DFT results

According to PET-OMat-S (machine-learned potential), LaRu₂Si₂N (No. 139) has a bulk modulus of 166 GPa.
At the r2SCAN meta-GGA level, a RbLi₂F₃(100) slab (No. 71) (7.7 Å thick) shows an electron affinity of 0.51 eV.
According to TASK, Clᵢ× in Rb₂ScInCl₆ (No. 148) (30 atoms per supercell) has a net spin moment of the cell of 1 μB and a largest spin moment on one atom of 0.430 μB.
Experiment gives bulk ZnP2 (P41212) a smallest direct gap of 2.46 eV (optical spectra). At the WC level, a zinc diphosphide(100) slab (No. 33) (18.4 Å thick) shows a theoretical smallest direct gap of 1.647 eV.
According to mTASK, a GaAl₂BN₄(100) slab (No. 82) (4.2 Å thick) has a theoretical smallest direct gap of 2.504 eV.
At the HISS level, a Zn₂SeTe(010) slab (No. 8) (10.4 Å thick) (remark: doubtful: it includes the strain energy of another functional's geometry) shows a surface energy of 0.34 J/m2.
According to PET-MAD-S 1.6 (machine-learned potential), Ca₃MoO₆ (No. 148) has a bulk modulus of 114 GPa.
At the HSE06 hybrid DFT level, a TaGe(001) slab (No. 198) (10.2 Å thick) shows a work function of 4.18 eV.
At the HISS+SOC level, Mo₃WS₈ (No. 44) shows a theoretical band gap of 1.44 eV.
According to PBEsol+DMFT, Fe₆CoNi₃ (No. 99) has a largest lasting moment of a d shell in the paramagnet of 2.190 μB and a largest instantaneous moment of a d shell of 2.562 μB.
According to HSE06 hybrid DFT, a Pd₈Si₂S(110) slab (No. 12) (11.5 Å thick) has a work function of 4.56 eV.
At the r²SCAN+SOC level, Ag(Pt)× in Sc₃Pt₂Ag₃ (No. 157) (24 atoms per supercell, pure elements as reference) (remark: doubtful: it includes the strain energy of another functional's geometry) shows a formation energy of 1.97 eV.
At the r2SCAN meta-GGA level, Zr substituting for Ti in TiMoCu (P4/nmm) (1 in 8) shows a substitution energy of 0.34 eV.
According to r²SCAN+D3(BJ), Bi₄SeS₃Cl₄ (No. 6) has a formation energy of -0.82 eV/atom.
According to DFT-LDA, a (001) film of Rb2HgGeSe4 (about 14 Å thick (on the ordered crystal's own axes), with Te for the outermost Se) (remark: doubtful: the cells may differ in a second way, such as a distortion that only some of them made, so their differences needn't come from the stated change) has an electron affinity of 3.98 eV.
In the lab, MgTb (Pm-3m) shows an ordered moment of 7.34 μB (for Tb, 4.2 K, neutron diffraction). At the GGA-PBEsol level, MgTb (Pm-3m) shows a spin polarisation near the Fermi level of -73.75 % and a largest spin moment on one atom of 5.972 μB.